cubic CoSe2 (Pa-3)
functional: DFT (PBEsol)
remark: doubtful: it includes the strain energy of another functional's geometry
formation energy from the elements: -0.3 eV/atom
measured: formation enthalpy = -105.5 kJ/mol, or -0.3645 eV/atom (298.15 K, selected mean of calorimetric and electrochemical cell values)

In2GaAlAs3P (Pmm2)
functional: DFT (PBE)
average distance from P to its 4 nearest neighbors: 2.510 Å

ordered In0.2Al0.8P (Cm), neutral Al self-interstitial, 30-atom supercell
functional: hybrid DFT (HSE06)
remark: doubtful
computed widest DOS gap near the Fermi level EF: 0.927 eV
total spin magnetic moment of the cell: 0.500 μB
highest spin moment of any atom: 0.023 μB

LiPt2Sn (P63/mmc), (10-10) facet, film thickness 7.8 Å
functional: r2SCAN+SOC
remark: doubtful: it includes the strain energy of another functional's geometry
specific surface energy: 1.3 J m⁻²

Al2Hf3N2Zr3 (Amm2)
functional: DFT (PBEsol)
a-axis length: 8.879 Å
cell length b: 3.311 Å
lattice constant c: 11.37 Å

CsTlTiF6 (P3m1)
functional: DFT (PBEsol)
bulk modulus: 11 GPa

zinc-blende SZn
functional: DFT (r2SCAN)
V/N: 19 Å3/atom
measured: volume = 19.84 Å³/atom (diffraction)

HfNbO4 (Pmmn), (100) facet, film thickness 7.1 Å
functional: r2SCAN+SOC
valence band maximum below the vacuum level: 3.2 eV

CMoNbSi (P3m1), B at the C position, dopant: B, 25%
functional: DFT (PBEsol)
remark: doubtful: the average over energy may be far from the value at the Fermi level itself, and can even change the other way
DOS within ~0.4 eV of EF: 0.610 states/eV per atom

NbSe2Te2W (P3m1), As at the Se position (next to 3 Nb), dopant: As, 12.5%
functional: rev-vdW-DF2
remark: doubtful: the average over energy may be far from the value at the Fermi level itself, and can even change the other way
DOS within ~0.4 eV of EF: 0.472 states/eV per atom

Ag2HgSiTe4 (I-42m), (100) facet, film thickness 9.4 Å
functional: DFT (r2SCAN)
⟨dNN⟩: 2.605 Å
film thickness t from the outermost nuclear positions: 9.702 Å
minimum nearest-neighbour distance: 2.468 Å

Al4PAs2Sb (Pmm2), neutral P-on-Sb antisite, 32-atom cell, from the pure elements
functional: revPBE+D3(BJ)
remark: doubtful: it includes the strain energy of another functional's geometry
E_f: -0.8 eV

In (Im-3m), (110) facet, film thickness 5.4 Å
functional: LDA (VWN)
remark: doubtful: it includes the strain energy of another functional's geometry
specific surface energy: 0.5 J m⁻²
measured: In (phase not stated): mean surface energy = 0.674 J/m² (high temperature, printed temperature unit doubtful)

BiS4SbSn, neutral Bi-on-Sb antisite defect in a sheet, 28-atom supercell
functional: DFT (PBEsol)
computed widest DOS gap near the Fermi level EF: 0.557 eV
computed E_gap (HOMO-LUMO): 0.557 eV

CsCl-type AgLi (Pm-3m), (110) facet, film thickness 17.6 Å
functional: DFT (PBEsol)
specific surface energy: 0.8 J m⁻²

CoCu (C2/m), (100) facet, film thickness 12.3 Å
functional: MEAM (force field)
specific surface energy: 1.4 J m⁻²